First-principles data

TiRu2P2 [No. 139] by r2SCAN -> volume 14.1 Å³ per atom
MoPt2-type VPt2, (010) in-plane biaxial strain of -2.25% by HSEsol (remark: without LO-TO splitting) -> highest zone-center phonon 249 cm⁻¹
KSr2O6I [No. 148], (11-20) in-plane biaxial strain of +1.5% by DD-RSH-CAM (remark: doubtful: the cells may differ in a second way, such as a distortion that only some of them made, so their differences needn't come from the stated change) -> calculated band gap 6.96 eV
Mg5Y [No. 123] by optB88-vdW (remark: doubtful: it includes the strain energy of another functional's geometry) -> formation energy -0.03 eV per atom
FeRu3Al4 [No. 123], with the lattice vectors of FeNi3Al4 by LDA -> magnetic moment 0.05 μB per atom
BaCaZr2O6 [No. 44] by PBEsol -> volume 13.7 Å³ per atom
Rb2ZnGeS4 [No. 121] by PET-OMAD-S (machine-learned potential) (remark: without LO-TO splitting) -> highest zone-center phonon 381 cm⁻¹
La4Au2O [No. 139] by HSE12s -> density of states within about 0.2 eV of the Fermi level 0.731 states/eV per atom
CoAlSi [No. 11] by r2SCAN -> volume 13.4 Å³ per atom
SnTiO3 [No. 11] by HSE06 -> calculated band gap 3.18 eV; vs expt.: SnTiO3 (R-3): band gap 1.82 eV (powder, diffuse reflectance)
strontium monosilicide (SrSi) [No. 166] by optB88-vdW -> density of states within about 0.2 eV of the Fermi level 0.613 states/eV per atom, mean Fermi velocity 4.084 10⁵ m/s
RbLi2As [No. 225] by HSE06 -> formation energy -0.43 eV per atom
NiPt5Fe2 [No. 139], (001) in-plane biaxial strain of -3.6% by EAM (force field) (remark: without LO-TO splitting) -> highest zone-center phonon 227 cm⁻¹
Rb4ClBr3 [No. 221], +2.4% [110] uniaxial strain, lateral dimensions fixed by HSE06+BSE -> refractive index at 589 nm with excitons 1.753
MoNi5 [No. 65], under 2 GPa pressure by PBEsol -> density of states within about 0.2 eV of the Fermi level 0.902 states/eV per atom
In3GaAsPSb2 [No. 8], (001) in-plane biaxial strain of -1.5%, no out-of-plane cell relaxation by PET-OMAD-S (machine-learned potential) -> lowest optical phonon at the zone centre (negative if imaginary) 30.46 cm⁻¹
IrPdCuAl [No. 216], uniaxial [110] strain of +1% by r2SCAN -> density 12.08 g/cm³, mean distance to the nearest neighbour 2.581 Å, shortest distance from Cu to its first shell of neighbours 2.583 Å, longest distance from Cu to its first shell of neighbours 2.597 Å, mean transverse strain -0.316 %
low cristobalite (silicon dioxide), (001) in-plane biaxial strain of -0.5% by r2SCAN -> lowest optical phonon at the zone centre (negative if imaginary) 54.31 cm⁻¹
Zr4In2BN [No. 164] by r2SCAN -> formation energy -0.88 eV per atom
CsRbLi2Se2 [No. 99] by r2SCAN (remark: doubtful: two programs disagree under PBEsol) -> birefringence (extraordinary less ordinary index) -0.052
LiCd2AlSe4 [No. 82] by WC (remark: doubtful: it includes the strain energy of another functional's geometry) -> formation energy -0.81 eV per atom
AuAg [No. 141] by r2SCAN -> density of states within about 0.2 eV of the Fermi level 0.269 states/eV per atom, mean Fermi velocity 12.16 10⁵ m/s, Drude plasma energy (mean over directions) 8.216 eV, Drude plasma energy (in the basal plane) 7.893 eV, Drude plasma energy (along c) 8.828 eV, resistivity times mean free path, ρλ (mean over directions) 9.867 10⁻¹⁶ Ω m²; vs expt.: Au0.5Ag0.5 (alloy, Fm-3m): plasma energy 9.02 eV (film, Drude term of a Drude plus two-critical-point model)
Zn3PI3 [No. 6], uniaxial [100] strain of -3.6% by LDA -> volume 27.5 Å³ per atom
LaYMn2Co2As4 [C222], on the lattice of LaYMn2Co2P4 by PBEsol+SOC -> density of states within about 0.2 eV of the Fermi level 0.532 states/eV per atom
Y3AlN [No. 221] by HSE06 -> lowest optical phonon at the zone centre (negative if imaginary) 146.7 cm⁻¹
MgO [Fm-3m] by HSE06+BSE -> refractive index at 589 nm with excitons 1.847; vs expt.: refractive index 1.735 (at 589 nm)
Cs2RbRhF6 [R-3], +0.75% shear strain between [11-20] and [0001] by PET-MAD-S 1.6 (machine-learned potential) (remark: doubtful) -> energy relative to the unstrained cell 0.073 meV/atom, shear stress 0.197 GPa
GdSnN [P4/nmm], at 1 GPa by WC -> magnetic moment 2.19 μB per atom
AgZn2GaS4 [No. 121] by DD-r2SCANH -> calculated smallest direct gap 3.181 eV
chromium diarsenide (CrAs2) [No. 12], uniaxial [001] strain of +3% by HSE06 -> density of states within about 0.2 eV of the Fermi level 0.098 states/eV per atom, energy relative to the unstrained cell 10.52 meV/atom, uniaxial stress, positive in tension 7.767 GPa
Cd2ZnTe3 [No. 156], (0001) in-plane biaxial strain of +1% by r2SCAN -> lowest optical phonon at the zone centre (negative if imaginary) 27.74 cm⁻¹
Cs3RbN6I2 [No. 75] by r2SCAN -> static dielectric constant 6.2